crystal, symmetry, experiment, functional, result
Sr2IrN, I-42d, -, r2SCAN+rVV10, plasma energy 4.01 eV; root-mean-square Fermi velocity 5.66 ×10⁵ m/s; resistivity–mean free path product (ρλ) 18.7 ×10⁻¹⁶ Ω m²; smallest principal plasma frequency 1.67 eV; Drude plasma energy (maximum over directions) 6.54 eV; resistivity scaling figure of merit ρλ for the best axis 7.43 ×10⁻¹⁶ Ω m²
zircon-type scandium arsenate, No. 141, -, r²SCAN, mean Sc Bader volume 8.2 Å^3; mean As Bader volume 7.5 Å^3; mean O Bader volume 13.4 Å^3
α-Tl2Te2O5, -, -, r2SCAN+rVV10 shifted to the HSE06 gap, refractive index extrapolated to infinite wavelength 2.28; electronic contribution to the dielectric constant 5.22; refractive index at 589 nm 2.39; long-wavelength Δn 0.143; Δn at 589 nm 0.173; Abbe coefficient 16
monoclinic Cu2Mn3O8, No. 12, volume 10.04 Å³/atom (diffraction), r2SCAN+U, average volume per atom 10.1 A^3/atom
monoclinic MgSiSe3, No. 14, -, r2SCAN+rVV10, valence-band separation Ev1 − Ev2 0.09 eV
monoclinic Y4SiAsS2, No. 10, -, r²SCAN, "absorption cross section per particle volume (C_abs/V) for a small sphere immersed in water, 400 to 700 nm 15 μm²/μm³; absorption cross section per particle volume (C_abs/V) for a small sphere immersed in water, 700 to 1350 nm 12 μm²/μm³"
rhombohedral TaSe2 (tantalum diselenide), No. 166, "density 8.593 g/cm³ (CdCl2 type, powder, X-ray density); TaSe2 (phase not stated): bulk modulus 44 GPa", r2SCAN+rVV10, modulus of rigidity (G) 24.4 GPa; elastic modulus 61.5 GPa; Poisson's ratio 0.26; ρ_calc 8.33 g/cm^3; bulk modulus B 36.7 GPa; AU 6.3
KTaTeO6, P-31c, -, r²SCAN, K-site Vzz -1.27 ×10²¹ V/m²; K quadrupolar asymmetry parameter ηQ 0.00; magnitude of CQ(K) 1.85 MHz; highest ν_NQR(K) 0.927 MHz; Ta-site Vzz 13.3 ×10²¹ V/m²; Ta quadrupolar asymmetry parameter ηQ 0.00
trigonal Ca2Mg12Ga7, No. 147, -, r²SCAN, mean Ca Bader volume 15.3 Å^3; mean Mg Bader volume 8.1 Å^3; mean Ga Bader volume 45.0 Å^3
cubic HfZr3BN3, No. 221, -, r²SCAN, "L* 73; colour parameter a* 2; b* 12; CIE 1976 a,b chroma 12"
Mn3Fe4V6O24, P-1, -, r2SCAN+U, electron band mass 12.00 m₀
LiSr2ReO6, I4/m, -, r²SCAN, 16 component of the elastic stiffness tensor in Voigt notation 5.7 GPa
Tl2ReI2Cl4, C2/m, -, r2SCAN+rVV10, barycentre of the filled part of the I 5p band referenced to the valence band edge Ev -1.86 eV; occupation n_3p per Cl atom 5.4; barycentre of the filled part of the Cl 3p band referenced to the valence band edge Ev -3.06 eV
orthorhombic SrRhZn4, No. 51, -, r²SCAN, "L* 82; colour parameter a* 0.00; b* 10; CIE 1976 a,b chroma 10"
orthorhombic Y2CoNiAl4, No. 38, -, r²SCAN, ⟨q_Bader⟩(Y) 1.59 e; ⟨q_Bader⟩(Co) -3.38 e; ⟨q_Bader⟩(Ni) -3.12 e; ⟨q_Bader⟩(Al) 0.83 e
monoclinic Sr8Ag2Au, No. 12, -, r²SCAN, density of states at the Fermi level 0.89 per eV per atom
monoclinic Cs2K2PuO6, No. 12, -, r2SCAN shifted to the HSE06 gap+SOC, refractive index extrapolated to infinite wavelength 1.83; electronic contribution to the dielectric constant 3.35; refractive index at 589 nm 1.91; long-wavelength Δn 0.029; Δn at 589 nm 0.046; direct optical absorption onset E_onset at 1 μm⁻¹ 2.35 eV
trigonal La2Bi4O9, No. 165, -, r²SCAN, energy above the convex hull 111 meV per atom; cohesive energy 4.87 eV per atom; ρ_calc 8.31 g/cm^3; ΔEf with SOC -1.910 eV per atom
monoclinic Ca2NiSi2, No. 12, -, r²SCAN, bulk modulus B 64 GPa
Ni4AuGa, C2/m, -, r²SCAN, occupation n_3d per Ni atom 8.9; normalized first moment of the occupied Ni 3d projected density of states about EF -1.76 eV; occupation n_5d per Au atom 9.6; normalized first moment of the occupied Au 5d projected density of states about EF -5.53 eV; occupation n_4s per Ga atom 1.3; normalized first moment of the occupied Ga 4s projected density of states about EF -7.73 eV
Zr10VBi5, I422, -, r²SCAN, average volume per atom 23.0 A^3/atom
TlEuW2O8, C2/c, -, r2SCAN shifted to the HSE06 gap, computed absorption onset energy minus bandgap 0.10 eV; direct optical absorption onset E_onset at 10 μm⁻¹ 2.94 eV; direct absorption coefficient at 589 nm 0.00 per μm; limiting efficiency of a 0.5-micrometre-thick solar cell based on the direct absorption spectrum 7.5 %
tetragonal V2MnCo9, No. 123, -, r²SCAN, "unscreened plasma energy of the conduction electrons 3.85 eV; minimum principal-axis bare plasma energy ħω_p,min 3.03 eV; lowest plasmon energy ħω_pl 12.11 eV; plasmonic figure of merit −ε′/ε″ at 633 nm 0.09; total solar absorptance of an opaque surface 34 %; fraction of daylight transmitted by a 10-nm-thick film 15 %"
orthorhombic AgNO3 (silver nitrate), No. 18, AgNO3 (Pbca): refractive index 1.744 (293 K), r2SCAN shifted to the HSE06 gap, refractive index for 589 nm light polarised parallel to the a-axis 1.76; index of refraction for b-polarized light (589 nm) 1.94; refractive index n in the crystallographic c direction at λ = 589 nm 2.04
orthorhombic Mg2Pd3Pt3, No. 47, -, r²SCAN, "real part of the dielectric constant at a wavelength of 633 nm -8.3; optical dielectric constant (imaginary part, 633 nm) 18"
triclinic C38H32O4Si4, No. 2, -, r2SCAN+rVV10, occupation n_2p per O atom 5.2; barycentre of the filled part of the O 2p band referenced to the valence band edge Ev -4.64 eV
CoNi2Zn, Cmmm, -, r²SCAN, reflectivity at 450 nm 59 %; reflectivity at 550 nm 63 %; reflectivity at 633 nm 65 %; reflectivity at 650 nm 65 %
trigonal AcZnPuO6, No. 149, -, r2SCAN+U, ⟨q_Bader⟩(Zn) 1.40 e; ⟨q_Bader⟩(Ac) 2.42 e; ⟨q_Bader⟩(Pu) 2.76 e; ⟨q_Bader⟩(O) -1.10 e
thortveitite-type manganese pyroarsenate, -, -, r2SCAN+U, electron band mass 0.41 m₀
orthorhombic PrRu2B2, No. 70, -, r²SCAN, reflectivity at 450 nm 49 %; reflectivity at 550 nm 51 %; reflectivity at 633 nm 53 %; reflectivity at 650 nm 53 %
tetragonal MgNi2IrB, No. 123, -, r²SCAN, avg. Im ε_inter for λ from 800 to 2500 nm 44
cubic Sc3Al5O12, No. 230, -, r²SCAN, ⟨q_Bader⟩(Sc) 2.15 e; ⟨q_Bader⟩(Al) 2.57 e; ⟨q_Bader⟩(O) -1.61 e